First-principles data

rev-vdW-DF2 gives orthorhombic Al3CuRu2 (No. 65) a ΔHf of -0.57 eV atom⁻¹. HISS predicts that MgPb2SnS4 (P2/m) (+2.4% uniaxial strain along [100]) has a cell volume per atom of 23.9 Å^3/atom. r²SCAN predicts that RbAgTe (P63/mmc) (on the lattice of CsAgTe) has a calculated band gap of 0.69 eV. r²SCAN gives Ti2PtSi2 (Immm) a lattice parameter a of 3.753 Å, a unit-cell edge length b of 5.220 Å, a c of 7.623 Å, a crystal density of 7.716 g/cc and an average nearest-neighbor distance of 2.459 Å. DFT-LDA predicts that AlB2-type MgB2 (P6/mmm) has an electronic DOS in a window of about ±0.2 eV centered on the Fermi energy of 0.231 states/eV per atom and an avg. Fermi velocity vF of 8.414 10⁵ m/s. MACE-MPA-0 (machine-learned potential) predicts that rhombohedral In4Pt3 (No. 166) (remark: without LO-TO splitting) has a highest optical phonon frequency at Γ of 160 1/cm. HSE predicts that Fr2AsIBr4 (I4mm) has a calculated direct gap Eg,dir of 3.450 eV, a reciprocal of the direction-averaged inverse hole effective mass of 2.487 mₑ, a Voigt–Reuss–Hill shear modulus of 4.48 GPa, an E_VRH of 11.34 GPa, an elastic stiffness coefficient c11 of 13.58 GPa and an elastic stiffness coefficient c12 of 4.55 GPa. revTPSS gives trigonal Bi2GaIn (No. 156) (remark: doubtful: it includes the strain energy of another functional's geometry) a ΔHf of 0.12 eV atom⁻¹. GGA-PBEsol gives tetragonal RhTi2 (No. 139) ((100) plane strained biaxially by +1%, remaining dimensions unchanged) (remark: without LO-TO splitting) a highest optical phonon frequency at Γ of 335 1/cm. TM predicts that trigonal CsSbSn (No. 156) has a ΔHf of -0.37 eV atom⁻¹. GGA-PBEsol predicts that cubic Se4W2Zn (No. 227) has an incompressibility of 104 GPa. TM gives cubic Ba2O6SeSr (No. 225) a ΔHf of -2.29 eV atom⁻¹. AM05 predicts that LaCu2Zn2 (I4/mmm) has an electronic DOS in a window of about ±0.2 eV centered on the Fermi energy of 0.660 states/eV per atom. r²SCAN predicts that monoclinic NbO7Sn2Ta (No. 8) (remark: without LO-TO splitting) has a highest optical phonon frequency at Γ of 837 1/cm. GGA-PBEsol gives orthorhombic N4NbTi3 (No. 47) a cell volume per atom of 9.6 Å^3/atom. MEAM (force field) predicts that monoclinic Cu2Pd (No. 12) (remark: without LO-TO splitting) has a highest optical phonon frequency at Γ of 211 1/cm. DFT-LDA gives cubic Co3Mo (No. 221) a ΔHf of -0.10 eV atom⁻¹. In experiments on Co3Mo (P63/mmc), the formation enthalpy is -21.2 kJ/mol, or -0.05493 eV/atom (298 K, solid-electrolyte emf data). r²SCAN gives triclinic S2Se3TeZr3 (No. 1) (remark: doubtful: it includes the strain energy of another functional's geometry) a ΔHf of -1.57 eV atom⁻¹. r²SCAN gives cubic BaNb2O6Sr (No. 225) (under an applied pressure of 10 GPa) a lattice parameter a of 8.010 Å, a crystal density of 6.551 g/cc, an average nearest-neighbor distance of 2.168 Å, a shortest Ba nearest-neighbour distance of 2.832 Å, a d_max from Ba to its first coordination shell of 2.832 Å and a volume change of -4.688 %. GGA-PBEsol gives ScAl3Ga2N6 (P3m1) a cell volume per atom of 11.4 Å^3/atom. MACE-MPA-0 (machine-learned potential) predicts that Pt3S (Cmcm) (remark: doubtful: it relaxed to a cell whose proportions differ from the given one's by over 8%; without LO-TO splitting) has a highest optical phonon frequency at Γ of 252 1/cm. DFT-LDA gives stannite CdCu2GeTe4 (remark: without LO-TO splitting) a highest optical phonon frequency at Γ of 222 1/cm. DFT-LDA gives NbW3 (P4/mmm) a cell volume per atom of 15.7 Å^3/atom. MACE-MPA-0 (machine-learned potential) gives CoNiFe (Imm2) a Voigt–Reuss–Hill shear modulus of 72.15 GPa, an E_VRH of 189.9 GPa, a Voigt-Reuss-Hill Poisson ratio ν_VRH of 0.316, an isotropic aggregate VP of 5.609 km s⁻¹, a speed of sound (shear waves, polycrystal) of 2.910 km s⁻¹ and a θD from the mean sound velocity of 432.5 K. Measurements on CoNiFe (alloy, Fm-3m) find a Poisson's ratio of 0.34 (isotropic average from single-crystal sound velocities). Measurements on CoNiFe (Fm-3m) find a shear modulus of 60 GPa (polycrystal) and a Young's modulus of 162 GPa (polycrystal).